Computed values

NaH2AlCO5 in Imma, -2% uniaxial strain along [001] / GGA-PBEsol / volume 9.6 Å³ per atom; vs observed: unstrained NaH2AlCO5 (Imma): volume 9.84 Å³/atom (diffraction)
Ge7Se6Te in No. 12, P = 4.5 GPa / GGA-PBEsol / volume 20.7 Å³ per atom
Cr3NbN4 in No. 123 / GGA-PBE / volume 9.5 Å³ per atom
pyrochlore Bi2Sn2O7, (001) in-plane biaxial strain of +4.5% / PET-OMat-S (machine-learned potential) / volume 14.8 Å³ per atom
ordered Sn0.75Si0.25O2 in No. 148, uniaxial strain ε = +2% along [11-20] / r2SCAN meta-GGA / volume 10.2 Å³ per atom
MgZn2O3 in No. 186 / rigid-ion Morse (force field) / volume 11.8 Å³ per atom
Al4P2AsSb in Pmm2 / CHGNet 0.3.0+D3(BJ) (machine-learned potential) / volume 22.4 Å³ per atom
Ca2ZrSnO6 in No. 160 / GGA-PBEsol / volume 13.6 Å³ per atom
ordered InTe0.5S0.5 in No. 69 / SevenNet-l3i5 (machine-learned potential) / volume 30.7 Å³ per atom
InGa2As3 in No. 44 / r2SCAN meta-GGA / volume 24.5 Å³ per atom
ordered Hf0.75Zr0.25O2 in No. 65 / r2SCAN meta-GGA / volume 10.7 Å³ per atom
ordered Zn0.875Mg0.125 in No. 187 / PET-OMat-S (machine-learned potential) / volume 15.7 Å³ per atom
BaSiO3 in No. 38, (001) in-plane biaxial strain of -2% / RPBE / volume 13.8 Å³ per atom
antiperovskite Sc3InC in No. 221 / GGA-PBEsol / volume 18.3 Å³ per atom
Sc2GaAl3N6 in Cm / GGA-PBE / volume 12.0 Å³ per atom
KLaSn2O6 in P4/mmm, at 5 GPa / GGA-PBEsol / volume 13.0 Å³ per atom
GaN in No. 194 / PBE+D3(BJ) / volume 9.9 Å³ per atom; vs observed: GaN (P63mc): volume 11.52 Å³/atom (diffraction)
AgCu2Sb in No. 216, P = 4 GPa / SCAN / volume 15.8 Å³ per atom
Fe2PtPdNi4 in No. 47, (001) in-plane biaxial strain of +2% / EAM (force field) / volume 12.0 Å³ per atom
ordered NbWSe3.5Te0.5 in No. 8, (100) in-plane biaxial strain of -3% / PBE+D3(BJ) / volume 20.0 Å³ per atom
ordered PbSe0.5Te0.5 in No. 166 / GGA-PBEsol / volume 30.8 Å³ per atom
ordered In0.5Ga0.5N in No. 115, uniaxial strain ε = -1% along [100] / GGA-PBEsol / volume 13.2 Å³ per atom
CrMoN2 in No. 156, P3m1-type order, 19% pairs of dissimilar atoms / MACE-MPA-0 (machine-learned potential) / volume 9.2 Å³ per atom
InGa3Al2Sb6 in No. 8 / GGA-PBEsol / volume 29.8 Å³ per atom